formula  space group  system  functional  remark  result  expt.
PtS2  -  sheet, two layers, parallel, S over S  r²SCAN  -  electron affinity χ 4.78 eV  -
lead selenide (PbSe)  -  2D form, parallel-stacked bilayer, Pb on top of Se  HSE06@PBE  -  calculated bandgap 1.12 eV  -
orthorhombic K$_{2}$AgAs  Cmcm, no. 63  -  r²SCAN  -  cell volume per atom 29.7 Å3/atom  K2AgAs (C2221): volume 29.86 Å³/atom (diffraction)
tetragonal TiNbRu$_{2}$  P4/mmm, no. 123  -  PBEsol  -  formation energy per atom -0.47 eV per atom  -
orthorhombic ordered NiGe$_{0.5}$Si$_{0.5}$  Pmm2, no. 25  -  PET-OMat-S (machine-learned potential)  -  formation energy per atom -0.30 eV per atom  -
bcc chromium  -  -  PBEsol  -  electronic density of states near the Fermi level (within about 0.4 eV) 0.741 states/eV per atom; polarization-averaged intraband plasma energy 7.358 eV; ⟨ρλ⟩ (orientational average) 5.705 10⁻¹⁶ Ω m²  -
trigonal HfZrSn$_{2}$S$_{4}$Se$_{4}$  P3m1, no. 156  SL with (m, n) = (1, 1)  LDA  -  directional harmonic mean hole mass ⟨1/m$_{h}$*⟩⁻¹ 0.621 m₀  -
rock salt scandium nitride  Fm-3m, no. 225  -  r²SCAN  -  cell volume per atom 11.4 Å3/atom  volume 10.94 Å³/atom (diffraction)
cubic SrZrO3  Pm-3m  -  r²SCAN  -  calculated bandgap 3.87 eV  -
Sc2AlGaN4  Cm  1 + 1 superlattice  PBEsol  -  theoretical density 4.975 g/cm3; avg. NN distance r$_{NN}$ 2.106 Å; a-axis length 10.13 Å; length of lattice vector b 3.056 Å; c-axis length 5.302 Å; β (conventional cell) 99.18 °  -
trigonal MoVS$_{2}$Se$_{2}$  P3m1, no. 156  -  LDA  -  electronic density of states near the Fermi level (within about 0.4 eV) 0.406 states/eV per atom; spin polarization P close to the Fermi level -5.20 %; largest local magnetic moment (spin contribution) 0.283 μ_B  -
MnP-type PdGe  Pnma  -  PBE  -  formation energy per atom -0.45 eV per atom  -
InGaNAs  Pm  1 + 1 superlattice  LAK  -  calculated bandgap 0.00 eV  -
HfZrPd2Sn2  P-4m2  1 + 1 superlattice  PBEsol  -  formation energy per atom -0.80 eV per atom  -
SbBiSeTe2  -  sheet, two layers, parallel, Te over Se  PBEsol+D3  doubtful  E$_{vac}$ − E$_{VBM}$ 4.86 eV  -
Pd  Fm-3m  -  MS2  -  polarization-averaged intraband plasma energy 7.497 eV; ⟨ρλ⟩ (orientational average) 4.533 10⁻¹⁶ Ω m²  plasma energy 5.5 eV
hexagonal CrMoN$_{2}$  P6$_{3}$/mmc, no. 194  -  PBEsol  -  electronic density of states near the Fermi level (within about 0.4 eV) 0.599 states/eV per atom  -
tetragonal Ba$_{2}$TiRuO$_{6}$  P4/mmm, no. 123  -  PBE  doubtful: the k-mesh, or the interpolation on it, may be too coarse  spin polarization P close to the Fermi level 3.64 %; largest local magnetic moment (spin contribution) 0.670 μ_B  -
trigonal Cs$_{2}$PtC$_{2}$  P-3m1, no. 164  -  LDA  -  calculated bandgap 1.17 eV  -
trigonal ordered Al$_{0.5}$Ga$_{0.5}$As  P3m1, no. 156  SL with (m, n) = (1, 1)  PBE  -  K$_{0}$ 64 GPa  -
molybdenum ditelluride (MoTe$_{2}$)  -  2D form, bilayer, 180° twist, Te above a hollow site  rev-vdW-DF2  -  interlayer binding energy of the bilayer 0.289 J/m²  -
tetragonal TiNbRu$_{4}$Al$_{2}$  P4/mmm, no. 123  SL with (m, n) = (2, 2)  SevenNet-0 (machine-learned potential)  -  formation energy per atom -0.71 eV per atom  -
B2TaNbO8  Pmma  2 + 2 superlattice  PBEsol  -  theoretical density 6.631 g/cm3; avg. NN distance r$_{NN}$ 1.565 Å; a-axis length 6.222 Å; length of lattice vector b 6.222 Å; c-axis length 5.478 Å; mean Ta–neighbor distance (8 nearest neighbors) 2.068 Å  -
monoclinic AuCuPd  P2/m, no. 10  SL with (m, n) = (1, 1)  EAM (force field)  doubtful: it relaxed to a cell whose proportions differ from the given one's by over 8%  K$_{0}$ 160 GPa  -
monoclinic InGaAlAs$_{3}$  Pc, no. 7  SL with (m, n) = (2, 2)  revPBE  -  conduction-band effective mass 0.04 m₀  -
MgSn2I3Br3  P31m  1 + 1 superlattice  LDA (VWN)  -  calculated bandgap 1.44 eV  -
tetragonal TiCo$_{2}$Al  P4/mmm, no. 123  -  PBE  -  a-axis length 4.112 Å; c-axis length 2.930 Å; theoretical density 6.459 g/cm3; avg. NN distance r$_{NN}$ 2.525 Å; mean Ti–neighbor distance (8 nearest neighbors) 2.525 Å  -
tungsten disulfide (WS$_{2}$)  -  2D form, bilayer, one layer rotated by 180°, S directly above W  LDA  -  E$_{vac}$ − E$_{VBM}$ 5.51 eV  -
ordered GaSe$_{0.5}$S$_{0.5}$  -  2D form  PBE+D3+SOC  doubtful  E$_{vac}$ − E$_{VBM}$ 5.87 eV  -
Bi$_{2}$SSe$_{2}$  -  2D form  PBE+D4  -  electron affinity χ 4.98 eV  -
Bi$_{2}$SeTe$_{2}$  -  2D form, parallel-stacked bilayer, Te on top of Bi  PBE+D3(BJ)  -  interlayer binding energy of the bilayer 0.372 J/m²  -
trigonal PdCuInBi  P3m1, no. 156  -  WC  -  electronic density of states near the Fermi level (within about 0.4 eV) 0.392 states/eV per atom  -